DFT results

Compound  Space group  Case  Theory  Remark  ω_max(Γ) [1/cm]  expt.
LuYAl2O6  P-3m1  -  GGA-PBEsol  without LO-TO splitting  842  -
Nb4AsP3  Pmm2  -  PET-OMat-S (machine-learned potential)  without LO-TO splitting  365  -
wurtzite MgO  P6_3mc  -1% biaxial strain parallel to (10-10)  GGA-PBE  without LO-TO splitting  525  unstrained MgO (rocksalt, Fm-3m): highest zone-centre phonon = 396 cm⁻¹ (single crystal, 300 K, infrared spectroscopic ellipsometry)
Cu2SSe  P4mm  -  DFT-LDA  without LO-TO splitting  322  -
YIr5 intermetallic  P6/mmm  -  GGA-PBEsol  without LO-TO splitting  222  -
ordered HgS0.5Te0.5  P4/mmm  -  GGA-PBE  without LO-TO splitting  153  -
rock-salt ZnO  -  -  DFT-LDA  without LO-TO splitting  252  ZnO (P63mc): highest zone-centre phonon = 552 cm⁻¹ (the silent B1 mode, at 10 K, by inelastic neutron scattering, on a single crystal)
HfAg3 intermetallic  P6_3/mmc  -  GGA-PBEsol  without LO-TO splitting  159  -
MgSnO2 (magnesium tin oxide)  P4mm  -  rev-vdW-DF2  without LO-TO splitting  599  -
W2MoSi6  C222  +1.2% biaxial strain in the (100) plane  PET-OMat-S (machine-learned potential)  without LO-TO splitting  400  -
HgIn intermetallic  R-3m  -2.4% biaxial strain parallel to (0001)  GGA-PBEsol  without LO-TO splitting  135  -
MgCuW2O8  P2  -  PET-OMat-S (machine-learned potential)  without LO-TO splitting  836  -
CaZnO2 (calcium zinc oxide)  C2/m  -  MACE-MPA-0 (machine-learned potential)  without LO-TO splitting  477  -
Ba1 Se1 Te1  Cc  -  MACE-MPA-0 (machine-learned potential)  without LO-TO splitting  162  -
CdCl2 (cadmium chloride)  -  2D slab  GGA-PBE  without LO-TO splitting  222  -
zinc-blende GaAs  F-43m  uniaxial strain ∥ [111]: +1%  GGA-PBE  without LO-TO splitting  256  unstrained GaAs (F-43m): highest zone-centre phonon = 267.5 cm⁻¹ (zone-centre TO phonon)
C  -  2D slab, uniaxially strained by +1.5% along a shortest lattice vector  GGA-PBE  without LO-TO splitting  1543  -
Mo2Ag2Cu intermetallic  I4mm  -  GGA-PBE  without LO-TO splitting  216  -
ordered In0.5Ga0.5Te  P-3m1  -  r2SCAN+rVV10  without LO-TO splitting  247  -
LiMg7 intermetallic  P-6m2  +1% (0001) biaxial strain, out-of-plane dimension fixed  CHGNet 0.3.0 (machine-learned potential)  without LO-TO splitting  215  -
MoSn2  P6222  +0.8% biaxial strain in the (0001) plane  GGA-PBEsol  without LO-TO splitting  211  -
cubic CsPbBr3  Pm-3m  uniaxial strain ∥ [110]: +3%  PET-OMAD-S (machine-learned potential)  without LO-TO splitting  97  -
Cl2 Cs1 I1  R-3m  -  RPBE  doubtful: it relaxed to a cell whose proportions differ from the given one's by over 8%; without LO-TO splitting  241  -
ordered Ta0.125Nb0.875N  Fmm2  -  PET-MAD-S 1.6 (machine-learned potential)  without LO-TO splitting  727  -